Calculated properties

[DD-r2SCANH with spin-orbit coupling] Bi4Re2O13 in Pc: calculated band gap = 4.62 eV
[r2SCAN+rVV10] CaSn2Br6 in P-31m: calculated band gap = 2.73 eV
[r2SCAN+rVV10] BaNa4O3 in R-3m: calculated band gap = 3.02 eV
[HSE06] LiSi5S in P-3m1: calculated band gap = 1.29 eV
[HSE06] BiBaBS4 in C2/m: calculated band gap = 2.78 eV; vs experiment: band gap = 2.34 eV (experimental value quoted from Geng et al.)
[r²SCAN] Cd2HgLi in Cmcm: calculated band gap = 0.00 eV
[DD-r2SCANH with spin-orbit coupling] NaPH2Se4 in Fdd2: calculated band gap = 2.77 eV
[HSE06] SnHg2Se4 in I-42m: calculated band gap = 1.19 eV
[r²SCAN] PaO in Pm-3m: calculated band gap = 0.00 eV
[r²SCAN] CaCuSi in P-6m2: calculated band gap = 0.00 eV
[HSE06 with spin-orbit coupling] CsSbS2 in C2/c: calculated band gap = 2.50 eV
[r²SCAN] PbPdK2 in Fm-3m: calculated band gap = 0.00 eV
[r2SCAN+rVV10] PdK2H5 in I4/mmm: calculated band gap = 0.79 eV
[HSE06] SrSiN2 in P21/c: calculated band gap = 4.08 eV; vs experiment: band gap = 4.2 eV (powder, diffuse reflectance)
[r²SCAN] IrHfGe in P31m, no spin: calculated band gap = 0.00 eV; vs experiment: IrHfGe (Pnma): band gap = 0 eV (a metal, no gap)
[LDA] RbIF2 in C2/m: calculated band gap = 2.51 eV